[DFT-PBE] RuCo2Ni2Si10 (R-3m), -1% biaxial strain in the (0001) plane: lattice constant a = 3.764 Å, lattice constant c = 48.56 Å, density = 5.160 g/cm³, mean distance to the nearest neighbour = 2.304 Å, shortest distance from Ni to its first shell of neighbours = 2.302 Å, longest distance from Ni to its first shell of neighbours = 2.412 Å
[rVV10] β-FeSe (P4/nmm) (remark: doubtful: the cells may be in different spin or electronic states, so their differences needn't come from the stated change): lattice constant a = 3.692 Å, lattice constant c = 5.518 Å, density = 5.954 g/cm³, mean distance to the nearest neighbour = 2.323 Å; vs lab value: a = 3.773, c = 5.522 Å (295 K, diffraction), density = 6.78 g/cm³
[DFT-PBE] NbMoCN (R3m), -2% biaxial strain parallel to (0001): lattice constant a = 3.074 Å, lattice constant c = 15.63 Å, density = 8.372 g/cm³, mean distance to the nearest neighbour = 2.125 Å, shortest distance from N to its first shell of neighbours = 2.190 Å, longest distance from N to its first shell of neighbours = 2.390 Å
[DFT-PBE] Na4Au2SbAs (Amm2), -1.5% biaxial strain parallel to (100): lattice constant a = 6.026 Å, lattice constant b = 9.022 Å, lattice constant c = 7.205 Å, density = 5.787 g/cm³, mean distance to the nearest neighbour = 2.803 Å, shortest distance from Au to its first shell of neighbours = 2.525 Å
[DFT-PBE] CdZn5O6 (P3m1), at 8 GPa: lattice constant a = 3.260 Å, lattice constant c = 16.11 Å, density = 5.995 g/cm³, mean distance to the nearest neighbour = 1.977 Å, shortest distance from Cd to its first shell of neighbours = 2.142 Å, longest distance from Cd to its first shell of neighbours = 2.193 Å
[DFT-PBE] Ca3Cu2O4Cl2 (I4/mmm): lattice constant a = 3.879 Å, lattice constant c = 21.94 Å, density = 3.845 g/cm³, mean distance to the nearest neighbour = 2.257 Å, shortest distance from O to its first shell of neighbours = 1.941 Å, longest distance from O to its first shell of neighbours = 1.941 Å; vs lab value: a = 3.861 Å (powder)
[DFT-PBEsol] PbSnCdSe3 (I4mm), at 8 GPa: lattice constant a = 4.047 Å, lattice constant c = 16.97 Å, density = 8.065 g/cm³, mean distance to the nearest neighbour = 2.747 Å, shortest distance from Cd to its first shell of neighbours = 2.703 Å, longest distance from Cd to its first shell of neighbours = 2.863 Å
[DFT-PBEsol] Zr2Ga3Al3 (I-4m2), -1.6% biaxial strain in the (001) plane: lattice constant a = 3.906 Å, lattice constant c = 17.21 Å, density = 5.978 g/cm³, mean distance to the nearest neighbour = 2.764 Å, shortest distance from Al to its first shell of neighbours = 2.762 Å, longest distance from Al to its first shell of neighbours = 2.998 Å